TPSS predicts that aluminum monoxycarbide in #187 has a theoretical band gap of 1.7 eV. AM05 predicts that IrCu2 in I4/mmm has a N(E) within ~0.2 eV of E_F of 0.891 states/eV per atom and a Fermi velocity averaged over the Fermi surface of 3.773 10⁵ m/s. r²SCAN+SOC predicts that cadmium sulfide in #186 (with the lattice vectors of CdSe) has a min. optical phonon freq. at Γ (imag. as negative) of 50.32 1/cm. Experimentally, AuTi3 (Pm-3m) has a volume of 17.83 Å³/atom (diffraction). revPBE predicts that L12 AuTi3 has a cell volume per atom of 17 Å³/atom. GGA-PBE gives TaNbO5 in #107 (remark: doubtful: it includes the strain energy of another functional's geometry) an E_form of -2.6 eV/atom. PBE+D3(BJ) predicts that Mo2V2S7Se in #6 has an E_form of -1.0 eV/atom. HSE gives ScGaAl2N4 in #156 a theoretical direct band gap of 4.235 eV. rev-vdW-DF2 predicts that InB5N6 in #189 has a theoretical band gap of 3.2 eV. GGA-PBE gives TaNbAsP in #44 (under an applied pressure of 7.5 GPa) a lattice parameter a of 3.352 angstrom, a b of 3.386 angstrom, a cell length c of 11.41 angstrom, a calculated density of 9.742 g cm⁻³, a mean nearest-neighbour distance of 2.533 angstrom and a distance from phosphorus to the closest atom in its first coordination shell of 2.504 angstrom. GGA-PBE gives Ti3V5C4 in #156 a calculated density of 5.306 g cm⁻³, a mean nearest-neighbour distance of 2.180 angstrom, a lattice parameter a of 2.950 angstrom, a cell length c of 18.54 angstrom and a d_avg (V site to first-shell neighbours) of 2.606 angstrom. PET-MAD-S 1.6 (machine-learned potential) predicts that Pd2GeSi in #26 (sheared by +1.8% between the [001] and [100] axes) has an E(ε) − E(0) of 1.009 meV/atom and a shear stress component of 1.210 GPa. As measured, C (diamond, Fd-3m) has a hole mass of 1.1 m_e (single crystal, effective mass from Hall data, natural p-type, Hall measurements). r²SCAN gives C in Fd-3m (-0.5% biaxial strain in the (001) plane) a directionally averaged hole effective mass (harmonic mean) of 0.322 m_e, an E(ε) − E(0) of 1.070 meV/atom and a mean in-plane stress σ_∥ (positive = tensile) of -6.144 GPa. GGA-PBEsol predicts that Zr2V2WRe in C2/m has a bulk modulus K of 203 GPa. PBE0 predicts that PZT 50/50 in #25 has a theoretical band gap of 4.4 eV. r²SCAN predicts that Cd3Zn2Se5 in R3m (+0.5% biaxial strain in the (11-20) plane) has an ε_zz (z normal to the (11-20) plane) of -0.480 %. PBE+D3 predicts that As2OTe2 in #129 (under an applied pressure of 4 GPa) (remark: doubtful) has a N(E) within ~0.2 eV of E_F of 0.136 states/eV per atom. PET-OMAD-S (machine-learned potential) predicts that MgSnSSe in #160 has a C44 of 40.66 GPa. GGA-PBEsol predicts that PbZnSe2 in #156 has a conduction-band effective mass of 0.35 m_e. GGA-PBEsol gives silica in #9 a distance from oxygen to the closest atom in its first coordination shell of 1.612 angstrom and a maximum distance from O to its first-shell neighbors of 1.621 angstrom. GGA-PBEsol predicts that Be3Cd2Zn2Te7 in #160 has an E_form of -0.3 eV/atom. GGA-PBE gives HgZn3S4 in #156 a lattice parameter a of 3.928 angstrom, a cell length c of 13.03 angstrom, a calculated density of 5.009 g cm⁻³, a mean nearest-neighbour distance of 2.382 angstrom, a distance from mercury to the closest atom in its first coordination shell of 2.542 angstrom and a maximum distance from Hg to its first-shell neighbors of 2.547 angstrom. PET-OMat-S (machine-learned potential) predicts that Mn2CoNi in Pmmm (at 12 GPa) has a cell volume per atom of 10 Å³/atom. GGA-PBE gives La2MoSbSe2 in P-4m2 a N(E) within ~0.2 eV of E_F of 0.818 states/eV per atom. PET-OMat-S (machine-learned potential) predicts that SrIn2Ag in #123 has a Hill shear modulus of 16.78 GPa, a Young's modulus (Voigt–Reuss–Hill average) of 43.93 GPa, a C11 of 52.99 GPa, a C12 of 31.81 GPa, a C13 of 28.47 GPa and a C33 of 61.67 GPa.